Simulation summary

Q: What does r²SCAN give for Ir2Pt2GeSi3 in Pm?
A: The E_f is -0.70 eV atom⁻¹.

Q: What does GGA-PBE give for a sheet of AlN?
A: The E_f is -0.89 eV atom⁻¹.

Q: What does LDA give for L12 TiPd3?
A: The E_f is -0.69 eV atom⁻¹.
Measurements on TiPd3 (P63/mmc) find a formation enthalpy of -260 kJ/mol.

Q: What does MS2 give for CaAl2HfO6 in P4/mmm (remark: doubtful: it includes the strain energy of another functional's geometry)?
A: The E_f is -2.96 eV atom⁻¹.

Q: What does PET-MAD-S 1.6 (machine-learned potential) give for MgCuNCl in I-4m2?
A: The E_f is -0.34 eV atom⁻¹.

Task: estimate the SevenNet-0 (machine-learned potential) result for ScInGa2S6 in R3.
Answer: E_f -0.82 eV atom⁻¹

Task: estimate the MACE-MPA-0 (machine-learned potential) result for CoRuNi2Ge4 in Pm.
Answer: E_f -0.27 eV atom⁻¹

Task: estimate the PET-OMat-S (machine-learned potential) result for Sc2CoSiP4 in P-6m2.
Answer: E_f -0.26 eV atom⁻¹

Q: What does PBE+U give for NaMn4V3O12 in Im-3?
A: The E_f is -2.08 eV atom⁻¹.

Q: What does GGA-PBE give for In4AlN2As3 in C2 (remark: doubtful: it includes the strain energy of another functional's geometry)?
A: The E_f is -0.13 eV atom⁻¹.

Task: estimate the GGA-PBEsol result for LaMnPS in P4/nmm.
Answer: E_f -1.13 eV atom⁻¹

Task: estimate the LAK result for ordered InP0.5As0.5 in Ima2 (remark: doubtful: it includes the strain energy of another functional's geometry).
Answer: E_f -0.45 eV atom⁻¹

Q: What does GGA-PBE give for GaAl3As3Sb in Imm2 (remark: doubtful: it includes the strain energy of another functional's geometry)?
A: The E_f is -0.36 eV atom⁻¹.

Task: estimate the vdW-DF-C09 result for L10 CoPt in P4/mmm.
Answer: E_f -0.07 eV atom⁻¹

Task: estimate the PET-MAD-S 1.6 (machine-learned potential) result for AlB5N6 in P3m1 (remark: doubtful: it includes the strain energy of another functional's geometry).
Answer: E_f -0.96 eV atom⁻¹

Task: estimate the GGA-PBEsol result for Mg10ZnAs in Amm2.
Answer: E_f -0.03 eV atom⁻¹